DFT results

We ran GGA-PBEsol on a freestanding sheet of PbS and found that its ionization potential is 4.42 eV.
We ran HSE06@PBE on a (0001)-oriented surface of Y2O3 (space group R-3c) (12.5 Å film) and found that its ionization potential is 4.63 eV.
We ran HSE on a (001)-oriented surface of monoclinic HfO2 (space group P2_1/c) (10.3 Å film) and found that its ionization potential is 8.16 eV.
We ran HSE06@PBE on a freestanding sheet of ε-InSe (2 layers) and found that its ionization potential is 6.00 eV.
When a (11-20)-oriented surface of Be2YN2Br (space group P-6m2) (7.8 Å film) is calculated with GGA-PBE (remark: doubtful: the cells may differ in a second way, such as a distortion that only some of them made, so their differences needn't come from the stated change), the ionization potential is 3.64 eV.
When a (100)-oriented surface of ordered Sn0.5Ge0.5O2 (space group Pmn2_1) (9.3 Å film) is calculated with r²SCAN, the ionization potential is 7.03 eV.
As measured, CaF2 (Fm-3m) has an ionisation energy of 11.96 eV (printed as work function, Fermi energy plus half the gap). We ran GGA-PBE on a (010)-oriented surface of cotunnite-type CaF2 (5.5 Å film) and found that its ionization potential is 8.53 eV.
We ran rSCAN on the (100) surface of Na5SrCaP3 (space group I-4m2) (9.9 Å film) and found that its ionization potential is 2.47 eV.
When a (010)-oriented surface of BaPCl (space group Cc) (4.7 Å film) is calculated with GGA-PBE, the ionization potential is 3.70 eV.
Measurements on CuInSe2 (I-42d) find an ionisation energy of 5.65 eV (single crystal, (011) face, photoelectron spectroscopy). When a (11-20)-oriented surface of CuInSe2 (space group P3m1) (8.1 Å film) is calculated with GGA-PBE, the ionization potential is 5.07 eV.
We ran TPSS on the (11-20) surface of PbSnSeTe (space group R3m) (8.8 Å film) and found that its ionization potential is 4.52 eV.
We ran GGA-PBE on a (10-10)-oriented surface of 4H-SiC (space group P6_3mc) (10.7 Å film, hydrogen-capped) and found that its ionization potential is 5.01 eV.